r2SCAN+rVV10 predicts that LaHfSbO6 [P312] has a volume per atom of 14.3 A^3/atom.
HSE predicts that TiGe₄O₁₀ [P-1, triclinic] has a volume per atom of 9.5 A^3/atom.
r2SCAN+rVV10 gives In₃₂P₃₁S [P-43m, cubic] a volume per atom of 25.6 A^3/atom.
r²SCAN predicts that Ba₃Ga₂O₆ [P2₁/c, monoclinic] has a volume per atom of 18.6 A^3/atom.
r2SCANh predicts that VBe₁₆Ge₁₅As₃₂ [P-4, tetragonal] has a volume per atom of 19.8 A^3/atom.
r²SCAN gives Mg₃AuCd₂ [Cmmm, orthorhombic] a volume per atom of 19.5 A^3/atom.
rev-vdW-DF2 predicts that LaAuBi₂ [P4/nmm, tetragonal] has a volume per atom of 27.8 A^3/atom.
r²SCAN gives Zr3SiC2 [P63/mmc] a volume per atom of 15.2 A^3/atom.
r²SCAN predicts that Si₃B [I-42d, tetragonal] (spin polarisation off) has a volume per atom of 16.0 A^3/atom.
HSE gives Sr3ZnGa8(SeO3)16 [P1] a volume per atom of 13.9 A^3/atom.
r²SCAN predicts that Ca5Au4 [P21/c] has a volume per atom of 26.2 A^3/atom. In the lab, it shows a volume of 26.10 Å³/atom (diffraction).
r2SCAN+rVV10 predicts that ZnInAlS₄ [I-4, tetragonal] has a volume per atom of 22.3 A^3/atom.